Calculated properties

| Formula | Space group | Functional | Remark | Result | expt. |
|---|---|---|---|---|---|
| zircon-type holmium orthophosphate | - | revPBE+D3 | - | ΔEf -3.0 eV per atom | formation enthalpy = -1972 kJ/mol (powder, 298.15 K, oxide-melt solution calorimetry) |
| hexagonal Eu9MgB20O41S2 | P6_3/m | revPBE+D3 | - | a-axis length 8.296 Å; unit-cell edge length c 25.109 Å | - |
| orthorhombic SrMgSnSe4 | Fdd2 | rev-vdW-DF2 | - | volume per atom 29 Å³ per atom | volume = 28.47 Å³/atom (293 K, diffraction) |
| monoclinic diphosphorus pentaselenide | P2_1/c | PBEsol | - | ΔEf 0.0 eV per atom | - |
| beryllonite (sodium beryllium phosphate) | P2_1/c | HSE06 | - | volume per atom 11 Å³ per atom | volume = 10.65 Å³/atom (diffraction) |
| scheelite-type barium tungsten oxide | - | r²SCAN+rVV10 | - | bulk elastic modulus 68 GPa | bulk modulus = 57 GPa (scheelite, powder x-ray diffraction under pressure) |
| rhombohedral thallium arsenic selenide | R3m | HSE06 | - | volume per atom 31 Å³ per atom | volume = 28.50 Å³/atom (diffraction) |
| 1T-platinum(IV) sulfide | - | vdW-DF3-opt2 | - | volume per atom 18 Å³ per atom | volume = 18.26 Å³/atom (diffraction) |
| C14 Laves phase NbFe2 | - | MACE-MPA-0 (a learned potential that was trained on PBE), at its own relaxed structure and not DFT's | - | volume per atom 13 Å³ per atom | - |
| hexagonal LiBa4Ta3O12 | P6_3mc | PBEsol | - | electronic dielectric constant 4.78 | - |
| calcite-type gallium orthoborate | - | rVV10 | - | a-axis length 4.645 Å; unit-cell edge length c 14.434 Å | a = 4.566, c = 14.176 Å (100 K, diffraction) |
| zincochromite (zinc chromite) | - | r²SCAN+U | with HSE06's ε∞ | frequency of the highest optical mode at Γ with LO–TO splitting 716 1/cm | - |